1. TiVSi$_{4}$ (F222), (110) surface, 4.1 Å thin film: PBEsol (remark: doubtful: it includes the strain energy of another functional's geometry) surface formation energy 2.12 J/m²
2. AgAu3As4O12 (C2): PBE+D4 (remark: doubtful) direction-averaged hole mass m$_{h}$ (harmonic mean) 4.693 mₑ
3. AuCuSn$_{2}$ (R3), zinc atom occupying a gold lattice site (site 1 of 3), site fraction 1/6: PBEsol substitutional energy 0.44 eV
4. SnPb$_{3}$S$_{2}$Se$_{2}$, atomically thin sheet: LDA (remark: doubtful) valence band maximum below the vacuum level 4.78 eV
5. rhombohedral diantimony triselenide, atomically thin sheet, 2 monolayers: r2SCAN+D4 conduction band minimum below the vacuum level 4.86 eV [measured: Sb2Se3 (Pnma): electron affinity 4.15 eV]
6. cubic tricesium antimonide: LAK cell volume per atom 50.5 Å³ per atom
7. B$_{12}$P$_{6}$As$_{3}$BiSb$_{2}$ (Pm): r2SCAN mean bond length at the Sb site for 4-fold coordination 2.214 Å, mean bond length at the Bi site for 4-fold coordination 2.272 Å
8. Hf$_{4}$CN$_{2}$ (I4/mmm), (100) surface, 11.2 Å thin film: LDA mean nearest-neighbour (NN) spacing 2.190 Å, slab thickness between the outermost nuclei 9.066 Å, shortest interatomic distance 2.137 Å
9. Si$_{3}$CGe$_{2}$ (P3m1): r2SCAN electronic DOS in a window of about ±0.4 eV centered on the Fermi energy 0.111 states/eV per atom
10. InGa5Al2As8 (Pm): PET-OMat-S (machine-learned potential) B$_{0}$ 59 GPa
11. CsKPt$_{4}$Se$_{6}$ (R3m): LDA CBM effective mass 0.34 mₑ
12. ditantalum pentoxide (Ta$_{2}$O$_{5}$) (Pmmn): PBEsol cell volume per atom 13.8 Å³ per atom [measured: Ta2O5 (Pmmm): volume 12.73 Å³/atom (diffraction)]
13. Y3GaO6 (R3): PBE Voigt–Reuss–Hill shear modulus 57.77 GPa, Young's modulus E in the Hill approximation 152.4 GPa, largest normal-mode wavenumber at the simulation cell's Brillouin-zone center 584.8 1/cm, energy relative to the composition-weighted average of Y$_{2}$O$_{3}$ and Ga$_{2}$O$_{3}$ in their R$\bar{3}$c forms 54.22 meV/atom, ν (Hill average) 0.319, polycrystalline P-wave velocity 6.368 km/s
14. zinc-blende cadmium monosulfide, (110) surface, 12.6 Å thin film: PBE surface formation energy 0.35 J/m²
15. Ga$_{4}$Te$_{3}$Se (P3m1), neutral gallium-on-tellurium antisite defect (site 1 of 3), +2.25% biaxial strain in the (0001) plane, 32-atom supercell: PBE+D3(BJ) (remark: doubtful: the moment doesn't fit the electron count, so bands are partly filled on this k-mesh) net μ$_{spin}$ per cell 0.778 μ_B, highest spin moment of any atom 0.100 μ_B
16. TaNb$_{3}$V$_{2}$C$_{6}$ (C2/m), (100) surface, 4.6 Å thin film: r2SCAN electronic DOS in a window of about ±0.2 eV centered on the Fermi energy 0.627 states/eV per atom
17. AlCu (P4/mmm), Fe substituting for Cu, under +1.5% of biaxial strain in the (001) plane, 1 in 16: PBEsol lattice parameter along the a axis 2.860 Å, unit cell dimension c 3.111 Å, avg. dopant–NN distance (14 neighbors) 2.684 Å, relative variation of the volume per atom -1.849 %
18. Ru2ZnSi (P4/mmm): PET-OMAD-S (machine-learned potential) elastic constant C$_{44}$ 113.0 GPa, ν (Hill average) 0.304, polycrystalline P-wave velocity 5.920 km/s, transverse sound velocity v$_{t}$ of the polycrystalline aggregate 3.142 km/s, Debye temperature Θ$_{D}$ from the average sound velocity 448.1 K
19. HfZrBr$_{8}$ (P2), neutral native bromine interstitial, relative to the pure elements, supercell of 30 atoms: PBE+D3(BJ) E$_{f}$ 0.87 eV
20. TiSnSi$_{8}$C$_{10}$ (R3m): PBE E$_{form}$ -0.04 eV per atom
21. W$_{2}$MoVS$_{8}$ (Pmm2), iron atom occupying a tungsten lattice site (site 1 of 2), site fraction 1/4: PBE+D3(BJ) substitutional energy 2.55 eV
22. Ni2P (P-62m), (10-10) surface, 15.1 Å film: r2SCAN work function φ 5.02 eV
23. Ti5CN4 (Immm), (010) surface, 8.5 Å film: PBE surface formation energy 1.31 J/m²
24. GdRuPdSi$_{2}$ (I$\bar{4}$m2), (100) surface, 6.1 Å thin film: r2SCAN highest spin moment of any atom 7.162 μ_B
25. γ-gallium monoselenide (R3m), atomically thin sheet, 2 monolayers: HSE06@PBE computed energy gap 2.21 eV [measured: GaSe (R3m): band gap 3.5 eV (film, doped, 1 layer, 77 K, Scanning tunnelling spectroscopy)]
26. barium zinc fluoride (BaZnF$_{4}$) (Cmc2$_{1}$), (010) surface, 7.3 Å thin film: PBEsol conduction band minimum below the vacuum level 2.70 eV
27. K$_{4}$NaCl$_{5}$ (C2/m), (100) surface, 19.1 Å thin film: PBE+D3(BJ) computed energy gap 3.71 eV
28. TaZrS$_{4}$ (P2/m): PBE+D3(BJ) lattice parameter along the a axis 5.742 Å, length of lattice vector b 3.455 Å, unit cell dimension c 6.023 Å, ρ 5.564 g/cm3, mean nearest-neighbour (NN) spacing 2.483 Å, β (conventional cell) 90.29 degrees
29. Zr$_{2}$TiPdSi$_{4}$ (Pm), germanium atom occupying a silicon lattice site (next to 2 Pd, 5 Si, 2 Ti and 3 Zr), with 6.25% germanium: r2SCAN lattice parameter along the a axis 5.306 Å, length of lattice vector b 3.738 Å, unit cell dimension c 6.614 Å, avg. dopant–NN distance (12 neighbors) 2.855 Å, relative variation of the volume per atom 0.505 %
30. boron nitride (BN), sulfur atom occupying a nitrogen lattice site in a sheet, site fraction 1/16: r2SCAN (remark: doubtful) valence band maximum below the vacuum level 2.98 eV
31. BaMg$_{2}$Tl (Fm$\bar{3}$m): PET-OMat-S (machine-learned potential) (remark: without LO-TO splitting) highest optical phonon frequency at Γ 176 1/cm
32. Mn4CoIr3Si4 (Pm): PET-OMat-S (machine-learned potential) B$_{0}$ 156 GPa